According to HISS+SOC, a neutral Ga-on-In antisite (site 4 of 4) in In4GaBAs6 (P1) (36-atom cell) has a computed maximum bandgap in the neighbourhood of the Fermi energy of 0.538 eV and a computed gap between the highest occupied and lowest unoccupied levels of 0.538 eV.
At the GW (G0W0 from r2SCAN) level, orthorhombic nickel orthovanadate (Ni₃V₂O₈) (Cmce) shows a computed maximum bandgap in the neighbourhood of the Fermi energy of 3.430 eV and a computed gap between the highest occupied and lowest unoccupied levels of 3.430 eV. Experiment gives it a band gap of 2.29 eV (Kagome staircase, single crystal, 300 K, optical absorption).
At the r2SCANh level, Se substituting for Po in Cd2SPo (I-42d) (1 in 8) shows a computed maximum bandgap in the neighbourhood of the Fermi energy of 0.947 eV and a computed gap between the highest occupied and lowest unoccupied levels of 0.947 eV.
At the PBEsol level, Hg substituting for Sb in CrSbSe3 (Pnma) (1 in 8) shows a computed maximum bandgap in the neighbourhood of the Fermi energy of 0.262 eV and a computed gap between the highest occupied and lowest unoccupied levels of 0.000 eV. Experimentally, undoped CrSbSe3 (Pnma) has a band gap of 0.7 eV (polycrystal, resistivity against temperature).
At the HSE06 level, Ta substituting for Mg in MgO2 (Pa-3) (1 in 8) shows a computed maximum bandgap in the neighbourhood of the Fermi energy of 3.370 eV, a computed gap between the highest occupied and lowest unoccupied levels of 3.370 eV, a net spin magnetic moment per cell of 3 μB and a maximum local spin moment of 0.689 μB. Experiment gives MgO2 (Pa-3) an optical gap of 4.41 eV (nanostructure, UV-Vis absorption).
According to HSE06, hexagonal BCa₃O₃P (P6₃/mmc) has a computed maximum bandgap in the neighbourhood of the Fermi energy of 3.305 eV and a computed gap between the highest occupied and lowest unoccupied levels of 3.305 eV.
According to PBE0, a neutral Te-on-Zn antisite (site 2 of 3) in Mg3Zn3S2Te4 (Cm) (36-atom cell) has a computed maximum bandgap in the neighbourhood of the Fermi energy of 2.354 eV and a computed gap between the highest occupied and lowest unoccupied levels of 2.354 eV.
According to HSE06, a vanadium-for-Ge substitution in cubic nickel germanate (Ni₂GeO₄) (Fd3̄m) (substituted fraction x = 1/4) (remark: doubtful) has a computed maximum bandgap in the neighbourhood of the Fermi energy of 2.412 eV, a computed gap between the highest occupied and lowest unoccupied levels of 2.412 eV, a net spin magnetic moment per cell of 15 μB and a maximum local spin moment of 1.703 μB.